We ran SCAN+rVV10 on K5AgO2S (space group P4/mmm) (remark: doubtful) and found that its hole effective mass (harmonic mean over directions) is 2.323 mₑ.

We ran r2SCAN meta-GGA on RbSnAlF6 (space group No. 1) (with the lattice vectors of CsSnAlF6) (remark: doubtful; without LO-TO splitting) and found that its highest Γ-point phonon frequency is 634 cm^-1.

When A15 V3Au is calculated with GGA-PBEsol (remark: without LO-TO splitting), the highest Γ-point phonon frequency is 238 cm^-1.

When Ba4Au (space group No. 221) is calculated with HSE06 hybrid DFT, the compression modulus is 14 GPa.

We ran r2SCAN meta-GGA on Al2In2N2PAs (space group Cm) and found that its E_form is -0.35 eV per atom.

In experiments on ZrIr (Pm-3m), the volume is 18.26 Å³/atom (diffraction). We ran PET-OMat-S (machine-learned potential) on ZrIr (space group No. 63) and found that its cell volume per atom is 17.9 Å³/atom.

When Ba4PbO5 (space group I4) (+1% biaxial strain in the (001) plane) is calculated with SCAN+rVV10, the energy relative to the unstrained structure is 1.554 meV atom⁻¹ and the mean biaxial stress (tension positive) is 1.388 GPa.

We ran GGA-PBEsol on AlB4N5 (space group No. 44) and found that its polycrystalline transverse sound velocity is 8.754 km/s and its Debye characteristic temperature from elastic data is 1524 K.

When V3Mo5 (space group P4/mmm) is calculated with SG4, the density of states within about 0.2 eV of the Fermi energy is 0.568 states/eV per atom.

When Pd2Ga2Ge (space group P-3m1) is calculated with HSE06 hybrid DFT, the min. optical phonon freq. at Γ (imag. as negative) is 88.64 cm^-1.

When ordered Mg0.5Zn0.5SnAs2 (space group No. 82) ((100) in-plane biaxial strain of -1%) is calculated with r2SCAN+D3(BJ)-ATM, the calculated direct band gap is 0.671 eV.

When CsCl-type FeSi ((111) in-plane biaxial strain of +2%) is calculated with r2SCAN meta-GGA, the min. optical phonon freq. at Γ (imag. as negative) is 289.3 cm^-1.

When InGa3Al2P6 (space group No. 156) is calculated with GGA-PBEsol, the hole effective mass (harmonic mean over directions) is 0.337 mₑ, the Hill shear modulus is 44.87 GPa, the Young's modulus (Voigt–Reuss–Hill average) is 113.7 GPa, the C11 is 145.6 GPa and the C12 is 53.99 GPa.

We ran vdW-DF-C09 on HgIn4P4Se (space group No. 160) (remark: doubtful: the gap is so narrow that the bands may be inverted) and found that its electron effective mass is 0.03 mₑ.

We ran PET-OMat-S (machine-learned potential) on Ti2PdNi3Al2 (space group No. 115) and found that its Hill shear modulus is 47.53 GPa, its Young's modulus (Voigt–Reuss–Hill average) is 129.8 GPa, its C11 is 245.4 GPa, its C12 is 87.27 GPa, its C13 is 147.1 GPa and its C33 is 190.1 GPa.

We ran r2SCAN+D3(BJ)-ATM on Ag2SeI4 (space group No. 87) and found that its cell volume per atom is 34.2 Å³/atom.

We ran PET-OMat-S (machine-learned potential) on MnIrGa (space group I4mm) (remark: not the ground state) and found that its compression modulus is 221 GPa.

When Ga6AsSb5 (space group No. 156) is calculated with GGA-PBEsol, the lattice parameter a is 4.275 Å, the unit-cell parameter c is 20.89 Å, the ρ is 5.535 g/cm3 and the ⟨dNN⟩ is 2.594 Å.

When NaBaTeF (space group P4/nmm) is calculated with GW (G₀W₀@HSE06), the calculated direct band gap is 4.483 eV.

We ran r2SCAN meta-GGA on KAsF6 (space group No. 148) (-1.5% strain applied along the [0001] axis) and found that its static dielectric constant is 5.1.

When LaSc2In (space group No. 123) is calculated with GGA-PBEsol, the cell volume per atom is 25.0 Å³/atom.

We ran GGA-PBEsol on HfVGe2 (space group Imm2) and found that its compression modulus is 129 GPa.

When W3Rh (space group No. 225) is calculated with HSE06 hybrid DFT, the E_form is 0.31 eV per atom.

When half-Heusler ZrRhBi is calculated with r2SCAN meta-GGA, the cell volume per atom is 21.9 Å³/atom.

When CdMg3S3Se (space group R3m) is calculated with r2SCAN meta-GGA, the calculated direct band gap is 2.771 eV.

When MgYPd2 (space group Fm-3m) (on the lattice of MgYAu2) is calculated with HSE06 hybrid DFT, the density of states within about 0.2 eV of the Fermi energy is 0.368 states/eV per atom and the average electron speed at the Fermi level is 9.492 10⁵ m/s.

We ran r2SCAN meta-GGA on Cr2Rh (space group No. 227) and found that its density of states within about 0.2 eV of the Fermi energy is 0.701 states/eV per atom, its Hill shear modulus is 124.6 GPa, its Young's modulus (Voigt–Reuss–Hill average) is 325.1 GPa, its C11 is 419.2 GPa, its C12 is 206.0 GPa and its C44 is 138.3 GPa.

When Ba2SrNa (space group No. 65) is calculated with HSE06 hybrid DFT (remark: doubtful: it includes the strain energy of another functional's geometry), the E_form is 0.00 eV per atom.

We ran WC on Ni3Zn3Si (space group No. 166) (with the lattice vectors of Ni3Zn3Ga) and found that its largest atomic spin magnetic moment is 0.000 μ_B.

We ran r2SCAN meta-GGA on TiNbCuAl5 (space group No. 123) and found that its E_form is -0.30 eV per atom.

We ran GGA-PBEsol on InTeS (space group Cmcm) and found that its density of states within about 0.2 eV of the Fermi energy is 0.247 states/eV per atom.

When CdPbSn2Te4 (space group No. 10) is calculated with PET-OMAD-S (machine-learned potential), the compression modulus is 43 GPa.